Simulation summary

MgIn3As3Te (R3m) / r2SCAN+rVV10 / volume per atom: 29 Å³/atom
Ag3TaS4 (P-43m) / r²SCAN / volume per atom: 24 Å³/atom
Sr23O22(O2)2 (Pmmm) / r²SCAN / volume per atom: 17 Å³/atom
RaCu9Al4 (I4/mcm) / r²SCAN / volume per atom: 15 Å³/atom
NaLi4Ti10B24 (P6/mmm) / r²SCAN / volume per atom: 10 Å³/atom
TlMgF3 (P63/mmc) / r²SCAN / volume per atom: 14 Å³/atom
Al2(AsO4)(PO4) (P3221) / r²SCAN / volume per atom: 13 Å³/atom
Ba4Sb2S (I-42d) / r2SCAN+rVV10 / volume per atom: 38 Å³/atom
MgBe3Te2Se2 (Pmn21) / r²SCAN / volume per atom: 22 Å³/atom
Pt3GaSi4 (P63/mmc) / r²SCAN / volume per atom: 16 Å³/atom
Mg3TeSe2 (Cmcm) / r2SCAN+rVV10 / volume per atom: 22 Å³/atom
CaNb2O4 (Pnma) / r²SCAN / volume per atom: 11 Å³/atom [observed: CaNb2O4 (Pbcm): volume = 12.55 Å³/atom (diffraction)]
La7Al4Ge6 (Cmmm) / r²SCAN / volume per atom: 25 Å³/atom
LiAgSiS3 (P21/c) / r2SCAN+rVV10 / volume per atom: 21 Å³/atom
Cs2PdI2Cl4 (I4/mmm) / HSEsol / volume per atom: 32 Å³/atom [observed: volume = 33.15 Å³/atom (diffraction)]
full-Heusler Fe2TaAl (Fm-3m) / r²SCAN / volume per atom: 13 Å³/atom
CaMg2AsP (Pnma) / r²SCAN / volume per atom: 23 Å³/atom
Cu16Hg8Si7PoTe32 (P-42m) / r²SCAN / volume per atom: 28 Å³/atom
In4As3P (Pmm2) / r2SCAN+rVV10 / volume per atom: 27 Å³/atom
In11Ga12Ge2P23 (P3m1) / HSE / volume per atom: 23 Å³/atom
TaNTe (P4/nmm) / r²SCAN / volume per atom: 25 Å³/atom
Zr3Al2Si (C2/c) / r²SCAN / volume per atom: 19 Å³/atom
Hf2ZrN (Cmmm) / r²SCAN / volume per atom: 18 Å³/atom
WMoSe4 (Pmma) / r2SCAN+rVV10 / volume per atom: 21 Å³/atom